Calculated properties

Calculations on TiSn2S2Te2Se2 (space group C2/m) ((100) plane strained biaxially by -3%) with rev-vdW-DF2 yield a volume of 25.2 Å³ per atom.
Calculations on Cd2Ge2PBi2As (space group P1) with DFT-PBEsol yield a volume of 28.2 Å³ per atom.
With optB88-vdW, we obtain for COS (space group R3m) a volume of 20.3 Å³ per atom.
Calculations on Ba2RuPbS6 (space group P4/mmm) (under an applied pressure of 2 GPa) with MACE-MPA-0 (machine-learned potential) yield a volume of 25.0 Å³ per atom.
With r2SCAN+D3(BJ)-ATM+SOC, we obtain for Xe (space group P63/mmc) (at 3 GPa) a volume of 44.3 Å³ per atom.
With DFT-PBEsol, we obtain for RhAs (space group Pnma) (-0.8% uniaxial strain along [001]) a volume of 15.3 Å³ per atom. In experiments on unstrained RhAs (Pnma), the volume is 15.09 Å³/atom (diffraction).
With MACE-MPA-0 (machine-learned potential), we obtain for Fe3Pd2Ni (space group C2/m) (under an applied pressure of 9 GPa) a volume of 12.6 Å³ per atom.
With DFT-PBEsol, we obtain for Co2CuPtRu2Si6 (space group Pm) a volume of 13.8 Å³ per atom.
Calculations on ZrMn2Pd9 (space group P4/mmm) with PET-OMat-S (machine-learned potential) yield a volume of 15.5 Å³ per atom.
Calculations on InB4PSb4 (space group I-4) with DFT-PBEsol yield a volume of 18.8 Å³ per atom.
With DFT-r2SCAN, we obtain for RuRhNi3Al5 (space group P4mm) a volume of 12.4 Å³ per atom.
Calculations on Gd2MoO2 (space group I4/mmm) (+2% uniaxial strain along [001]) with DFT-PBEsol yield a volume of 19.2 Å³ per atom.
Calculations on Mn3WO8 (space group P2) with SevenNet-l3i5 (machine-learned potential) (remark: not the ground state) yield a volume of 10.8 Å³ per atom.
With DFT-r2SCAN, we obtain for Nb5C4N (space group R-3m) (under an applied pressure of 2.5 GPa) a volume of 11.1 Å³ per atom.
With MS1, we obtain for Ni4Cu3In3 (space group P2/m) (remark: doubtful: the cell isn't fully relaxed) a volume of 14.9 Å³ per atom.
Calculations on WRu2Pt (space group Amm2) (-3% biaxial strain in the (001) plane) with DFT-PBEsol yield a volume of 13.9 Å³ per atom.
Calculations on K2Se5 (space group C2/m) (under an applied pressure of 2 GPa) with DFT-PBEsol yield a volume of 25.7 Å³ per atom.
Calculations on Be6CdHgS8 (space group F-43m) with DFT-r2SCAN yield a volume of 17.0 Å³ per atom.
Calculations on MgV3O8 (space group C2/m) with SevenNet-0 (machine-learned potential) yield a volume of 12.6 Å³ per atom.
With SCAN, we obtain for rutile GeO2 (space group P4_2/mnm) a volume of 9.4 Å³ per atom. As measured, it has a volume of 9.23 Å³/atom (diffraction).
Calculations on As2SSe2 (space group R-3m) ([11-20] axis strained uniaxially by -1.2%) with HSE06+D3 yield a volume of 21.8 Å³ per atom.
With PET-OMat-S (machine-learned potential), we obtain for Hf4CoNi3Ge4 (space group I-42m) a volume of 15.6 Å³ per atom.
With MS1, we obtain for MgHg5SeTe5 (space group P3m1) ([1-100] axis strained uniaxially by -2.25%) a volume of 33.1 Å³ per atom.
Calculations on C14H10Br4FeS9 (space group P-1) with DFT (LDA) yield a volume of 14.5 Å³ per atom. In the lab, C14H10Br4FeS9 (P-1) shows a volume of 16.32 Å³/atom (296 K, diffraction).
Calculations on NbC (space group P-6m2) ([0001] axis strained uniaxially by +0.8%) with DFT-PBEsol yield a volume of 11.4 Å³ per atom. In the lab, unstrained NbC (Fm-3m) shows a volume of 11.16 Å³/atom (diffraction).
Calculations on CuGeSiP3 (space group Cm) (Cm ordered phase, 57% dissimilar pairs) with DFT-PBEsol yield a volume of 18.5 Å³ per atom.
With rVV10, we obtain for CFN (space group I4mm) a volume of 15.8 Å³ per atom.
Calculations on YCu2Sn2 (space group P4/nmm) with PET-OMat-S (machine-learned potential) yield a volume of 20.6 Å³ per atom.
Calculations on Pt3Ir2Co5 (space group P3m1) ((0001) plane strained biaxially by +0.75%) with PET-OMat-S (machine-learned potential) yield a volume of 13.5 Å³ per atom.
With MACE-MPA-0 (machine-learned potential), we obtain for Mo7Ru (space group Im-3m) a volume of 15.4 Å³ per atom.
Calculations on YGe (space group P6_3/mmc) (initial structure: NiAs type) with optB88-vdW yield a volume of 26.0 Å³ per atom.
Calculations on SrAg4Zn (space group P-6m2) (+2% biaxial strain in the (0001) plane) with SevenNet-0 (machine-learned potential) yield a volume of 22.4 Å³ per atom.